Calculated properties

| Compound | Space group | Theory | Average volume per atom [Å³ per atom] | measured |
|---|---|---|---|---|
| NbOICl₂ | C2 | r²SCAN+rVV10 | 25.7 | - |
| iridium palladium antimonide IrPdSb₆ | C2/m | r²SCAN+rVV10 | 25.8 | - |
| BaCdSbI | R3̄m | r²SCAN+rVV10 | 38.6 | - |
| RbCuCl₃ (rubidium copper trichloride) | P6₃/mmc | r²SCAN+rVV10 | 23.7 | RbCuCl3 (Pbcn): volume 25.63 Å³/atom (diffraction) |
| VRh5Al4 | P4/mmm | r2SCAN | 13.3 | - |
| hafnium tantalum iron boride Hf₂TaFe₅B₂ | P4/mbm | r2SCAN | 11.8 | - |
| C₂H₈Cl₂CoN₄S₂ | Cc | r²SCAN+rVV10 | 12.6 | - |
| Na₄CaSi₂Se₆ | C2 | r2SCAN | 24.8 | - |